First-principles data

Task: estimate the r2SCAN+rVV10 result for naphthalene (C10H8).
Answer: volume 9.1 Å³/atom
When C10H8 (P21/c) is measured, the volume is 9.51 Å³/atom (293 K, diffraction).

Task: estimate the r2SCAN+rVV10 result for PrPt [Pnma].
Answer: volume 24.2 Å³/atom

Task: estimate the r2SCAN+rVV10 result for HgGaAlTe4 [I-4].
Answer: volume 32.0 Å³/atom

Q: What does r2SCANh give for RuP8 [C2/m]?
A: The volume is 17.6 Å³/atom.

Q: What does r2SCAN give for AcAlGe2 [P-3m1]?
A: The volume is 24.7 Å³/atom.

Q: What does r2SCAN give for Rb2Ba2O3 [I213]?
A: The volume is 23.9 Å³/atom.

Task: estimate the HSE06 result for Zn2As3Br [C2/c].
Answer: volume 23.0 Å³/atom

Q: What does r2SCAN+rVV10 give for Hf3N2S [P63/mmc]?
A: The volume is 13.2 Å³/atom.